First-principles data

HSE06 gives RaIrPtO6 in P312 (remark: doubtful: the run may have ended in a false, metastable or unconverged electronic or spin state) a computed band gap of 0.0 eV.
PBEsol gives Lu4FeMg3 in P4/mmm (on the lattice of Lu4FeZn3) a computed band gap of 0.0 eV.
r²SCAN gives NbV₃O₁₀ in P1, triclinic (P = 1.5 GPa) a computed band gap of 1.7 eV.
HSE06 predicts that Ca3Y3As2PS3 in Cm has a computed band gap of 1.1 eV.
SCAN+rVV10 predicts that Ag₅Zn₄Al in P4/mmm, tetragonal has a computed band gap of 0.0 eV.
r²SCAN predicts that PtPd3Fe4 in I4/mmm (no spin) has a computed band gap of 0.0 eV.
MVS gives SrY₄Se₅ in R3̄m, rhombohedral (+0.75% shear, axes [0001] and [11̄00]) a computed band gap of 0.0 eV.
HSE06+D3 gives In₃GaTeSe₂S in P2/m, monoclinic (+1.5% shear, axes [100] and [010]) a computed band gap of 1.2 eV.
HSE06 gives RbKMg₂BiSb in Aem2, orthorhombic a computed band gap of 1.3 eV.
HSE06 gives Ca2Au4GaGe3 in P-4m2 (at 4 GPa) a computed band gap of 0.0 eV.
PBEsol gives Ge₃SeSTe in C2/c, monoclinic a computed band gap of 0.0 eV.
vdW-DF3-opt2 predicts that Sr₄SbAsBr₂ in P2₁/m, monoclinic has a computed band gap of 0.8 eV.
HSE06+D3(BJ) predicts that Cu₄HfZrSe₆ in Pm, monoclinic (uniaxial [010] strain of -0.8%) has a computed band gap of 1.0 eV.
PBEsol+DMFT gives SrAu₃Ni₂ in P6/mmm, hexagonal a computed band gap of 0.0 eV.
WC predicts that Hf₃SiO₈ in I4̄2m, tetragonal has a computed band gap of 4.5 eV.
HSE06 gives MnFe3N4 in P-43m a computed band gap of 0.0 eV.
r²SCAN+D3(BJ)-ATM gives tetragonal Lu₂Ge₂O₇ a computed band gap of 4.4 eV.
HISS predicts that BePbPSb in Cc, monoclinic (cell parameters taken from BeSnPSb) has a computed band gap of 0.0 eV.
HSE06 predicts that InAl2N2As in P3m1 has a computed band gap of 0.0 eV.
MS-PBEl gives ZrSe₂ in R3̄m, rhombohedral a computed band gap of 0.5 eV. In the lab, ZrSe2 (1T, P-3m1) shows a band gap of 1.2 eV.
HSE12s+SOC gives ordered BaZn₀.₅Cd₀.₅ in Imm2, orthorhombic a computed band gap of 0.0 eV.
HSE06 gives Ni₂RhAl₄ in R3̄m, rhombohedral a computed band gap of 0.0 eV.
r²SCAN-L gives RhCu₂ in Cmcm, orthorhombic a computed band gap of 0.0 eV.
PBE0 predicts that HfTi3O8 in Cm (-1% biaxial strain in the (100) plane) has a computed band gap of 4.6 eV.
r²SCAN+SOC gives Pt2Au in Fd-3m a computed band gap of 0.0 eV.
DSH predicts that Mg₂TaN₃ in C2/m, monoclinic has a computed band gap of 2.4 eV.
HSE06 predicts that Ba2TiPbO6 in P4/mmm (on the lattice of Ba2TiRuO6) has a computed band gap of 1.8 eV.
HSE06 predicts that CoNi₃ in I4/mmm, tetragonal has a computed band gap of 0.0 eV.
HISS predicts that Cs₂NiCl₅ in P4/mmm, tetragonal has a computed band gap of 2.2 eV.
HISS predicts that Ta4IrRhCo2 in Amm2 (on the lattice of Zr4IrRhCo2) has a computed band gap of 0.0 eV.
LDA gives Li3TaO4 in P-421m a computed band gap of 4.2 eV. As measured, Li3TaO4 (alloy, Fm-3m) has a band gap of 4.65 eV.
GW (G0W0@r²SCAN) gives C₄H₈N₂S₂ in C2/c, monoclinic a computed band gap of 6.1 eV.